Simulation summary

2H-WSe$_{2}$ by rev-vdW-DF2 → hole mass (harmonic mean over directions) 0.895 m_e; vs experimental value: WSe2 (monolayer, P63/mmc): hole mass 0.45 m_e (monolayer, temperature dependence of Shubnikov-de Haas oscillation amplitude)
HgZn3SSe3 (Cm) by GGA-PBEsol → hole mass (harmonic mean over directions) 0.166 m_e, shear modulus (Hill average) 25.03 GPa, Young's modulus (Hill average) 66.41 GPa, Poisson's ratio (Hill average) 0.327, longitudinal speed of sound in a polycrystal 4.018 km/s
Mg$_{2}$ZnV$_{2}$O$_{8}$ (#12) by r2SCAN+D3(BJ)-ATM → hole mass (harmonic mean over directions) 1.589 m_e, highest zone-centre vibration of the computed cell 874.5 cm⁻¹, energy of mixing from Mg3V2O8 and Zn3V2O8 in the R-3m structure -1.687 meV/atom
Cu3VSeS3 (R3m) by r²SCAN → hole mass (harmonic mean over directions) 0.685 m_e, energy of mixing from Cu3VSe4 and Cu3VS4 in the P-43m structure -2.03 meV/atom
Pb$_{6}$SSe$_{5}$ (#12) by DFT-LDA (remark: doubtful: the gap is so narrow that the bands may be inverted) → hole mass (harmonic mean over directions) 0.102 m_e
Tl$_{4}$ZrSe$_{4}$ (#12) by TM → hole mass (harmonic mean over directions) 0.362 m_e
Mg$_{2}$Al$_{3}$InTe$_{8}$ (#6) by MGGAC → hole mass (harmonic mean over directions) 0.633 m_e
Sr4Ti2MoRuO12 (I4/mmm) by HSE (remark: doubtful) → hole mass (harmonic mean over directions) 4.122 m_e
WMoSeTe$_{3}$ (#31), ultrathin sheet, layer count 2 by rVV10 (remark: doubtful) → hole mass (harmonic mean over directions) 0.606 m_e
K4Ca4AsP3 (I4mm) by r²SCAN (remark: doubtful) → hole mass (harmonic mean over directions) 1.469 m_e
In$_{2}$ZrI$_{6}$ (#148) by rVV10 (remark: doubtful) → hole mass (harmonic mean over directions) 0.626 m_e
TaNb5Se24I2 (Cccm) by r²SCAN → hole mass (harmonic mean over directions) 0.861 m_e, shear modulus (Hill average) 6.39 GPa, Young's modulus (Hill average) 17.20 GPa, highest zone-centre vibration of the computed cell 321.8 cm⁻¹, Poisson's ratio (Hill average) 0.346, longitudinal speed of sound in a polycrystal 2.310 km/s
GaBiTe$_{2}$ (#166) by r²SCAN (remark: doubtful) → hole mass (harmonic mean over directions) 0.055 m_e
CaBi$_{2}$O$_{6}$ (#162) by mTASK → hole mass (harmonic mean over directions) 4.028 m_e
ZrBrCl (#11) by mBEEF → hole mass (harmonic mean over directions) 0.980 m_e
Cu$_{2}$ZnSiS$_{3}$Se (#8) by r2SCAN+D3(BJ) → hole mass (harmonic mean over directions) 0.609 m_e
RbK3Na2As2 (P3m1) by r²SCAN → hole mass (harmonic mean over directions) 0.935 m_e
YSiTe$_{3}$ (#162) by v2-sregTM → hole mass (harmonic mean over directions) 0.369 m_e
MoTe$_{2}$ (#187), ultrathin sheet, layer count 4 by rVV10 → hole mass (harmonic mean over directions) 2.223 m_e
GaAlSb$_{2}$ (#8) by DFT-LDA → hole mass (harmonic mean over directions) 0.085 m_e
BaAu$_{2}$GeTe$_{4}$ (#23) by r2SCAN+SOC (remark: doubtful: the gap is so narrow that the bands may be inverted) → hole mass (harmonic mean over directions) 0.583 m_e
Ba$_{2}$SiSe$_{3}$S$_{2}$ (#8) by GGA-PBEsol → hole mass (harmonic mean over directions) 0.582 m_e, energy of mixing from Ba2SiSe5 and Ba2SiS5 in the Cm structure 14.08 meV/atom
Ga$_{2}$Sc$_{3}$InN$_{6}$ (#1) by SOGGA11 → hole mass (harmonic mean over directions) 3.292 m_e
CsTe (#55) by GGA-PBEsol → hole mass (harmonic mean over directions) 0.558 m_e